When KV4O10 [Cmcm] is calculated with AM05, the magnetization M is 0.00 μB/atom.
We ran AM05 on GdVO4 [I41/amd] (remark: in its own antiferromagnetic order) and found that its magnetization M is 0.00 μB/atom.
When Heusler Pd<sub>2</sub>HfGa is calculated with RPBE, the magnetization M is 0.00 μB/atom.
Measurements on Co2MnSn (Fm-3m) find a saturation moment per atom of 1.27 μB (saturation magnetisation). When Co<sub>2</sub>MnSn [Fm-3m] is calculated with OFR2, the magnetization M is 1.26 μB/atom.
When Co3O4 [Fd-3m] is calculated with r2SCANh (remark: in its own antiferromagnetic order), the magnetization M is 0.00 μB/atom.
We ran HSEsol on MnIrSn [F-43m] (remark: in its own antiferromagnetic order) and found that its magnetization M is 0.00 μB/atom.
When skutterudite CeRu4P12 is calculated with MS2, the magnetization M is 0.00 μB/atom.
We ran r2SCAN+U on SmCrO3 [Pnma] (remark: in its own antiferromagnetic order; 4f moments left out) and found that its magnetization M is 0.00 μB/atom.